Computed values

Cd3Zn4S3Te4 (space group R3m), As substituting for Te (next to 1 Cd and 3 Zn), 1 in 12 by PBE0-1/3 (remark: doubtful: the run may have ended in a false, metastable or unconverged electronic or spin state) → calculated widest gap near the Fermi level 0.841 eV, calculated gap between filled and empty levels 0.000 eV, net spin moment of the cell 0.000 μB, largest spin moment on one atom 0.125 μB
Ru2Mg2P (space group P4/mbm) by DFT-PBEsol (remark: without LO-TO splitting) → top optical phonon 428 cm⁻¹
Al3B3N3SbP2 (space group P31m) by vdW-DF3-opt2 → calculated band gap 0.57 eV
Cr3Pd (space group Pm-3n) by DFT-r2SCAN → energy of formation 0.47 eV per atom
Cu3SbTe4 (space group Fmm2) by DFT-PBEsol → density of states within about 0.4 eV of the Fermi level 0.400 states/eV per atom
wurtzite gallium monophosphide, Cu replacing Ga (Cu_Ga), 1 in 18 by DFT-PBEsol → calculated widest gap near the Fermi level 1.158 eV, calculated gap between filled and empty levels 0.000 eV [measured: GaP (wurtzite, P63mc): band gap 2.13 eV (nanostructure, 4 K)]
ZnAs2 (zinc diarsenide) (space group P43212) by DFT-PBEsol → volume 23.0 Å³ per atom [measured: ZnAs2 (P21/c): volume 23.29 Å³/atom (diffraction)]
Ga3Co4Hf (space group P4/mmm) by DFT-PBEsol → density of states within about 0.4 eV of the Fermi level 0.667 states/eV per atom
Al (aluminium) (space group R-3m), (0001) surface plane, 14.0 Å film by DFT-PBEsol (remark: doubtful) → density of states within about 0.2 eV of the Fermi level 0.433 states/eV per atom
MnSbTe (space group P21/c), (001) surface, 8.9 Å film by DFT-PBEsol (remark: doubtful) → mean distance to the nearest neighbour 2.556 Å, distance between the film's outermost nuclei 7.548 Å, shortest distance between two atoms 2.489 Å
HfGeSi2O8 (space group Cmm2) by DFT-PBEsol → bulk modulus 248 GPa
AgCu6 (space group Immm), (100) surface, 5.3 Å film by DFT-r2SCAN → density of states within about 0.2 eV of the Fermi level 0.375 states/eV per atom
TeSe2 (space group C2), Ga replacing Te (Ga_Te), 1 in 8 by r2SCAN+D3(BJ) → substitution energy -0.63 eV
Al2IrRu3Ta2 (space group P4mm) by DFT-PBEsol → bulk modulus 249 GPa
Al2NiSc(001) surface (space group Cmcm), 16.6 Å film by DFT (LDA) → density of states within about 0.2 eV of the Fermi level 0.579 states/eV per atom
Y4GeBi2Te (space group P2/m), neutral Bi vacancy (V_Bi) (site 1 of 2), 32-atom cell by r2SCAN+SOC → density of states within about 0.4 eV of the Fermi level 0.257 states/eV per atom
Ti2NbGe (space group P21/m) by HSE12s → volume 16.2 Å³ per atom
Zn3S2Se (space group P63mc), Te substituting for S (site 1 of 2), 1 in 16 by DFT-HSE06 → calculated widest gap near the Fermi level 2.653 eV, calculated gap between filled and empty levels 2.653 eV
GaFe2AgTe4 (space group I-42m), Li replacing Fe (Li_Fe), 1 in 8 by DFT-r2SCAN (remark: doubtful: the moment doesn't fit the electron count, so bands are partly filled on this k-mesh) → net spin moment of the cell 4.312 μB, largest spin moment on one atom 3.436 μB
Co2IrSc4 (space group R-3m), neutral Ir on the Sc site (Ir_Sc) (11-fold site), 28-atom cell, from the pure elements by r2SCAN+rVV10 → defect formation energy 0.10 eV
pyrochlore V2Y2O7, Zn replacing vanadium (Zn_V), 1 in 8 by DFT-HSE06 → net spin moment of the cell 5 μB, largest spin moment on one atom 0.866 μB
AlMg4Ca5 (space group P4/mmm) by PET-OMat-S (machine-learned potential) → elastic constant C44 27.22 GPa, Poisson's ratio (Hill average) 0.269
TaMo (space group I4/mmm) by DFT-HSE06 → calculated band gap 0.00 eV
ZnAgPdCa (space group R3m) by DFT (LDA) (remark: doubtful: it includes the strain energy of another functional's geometry) → energy of formation -0.39 eV per atom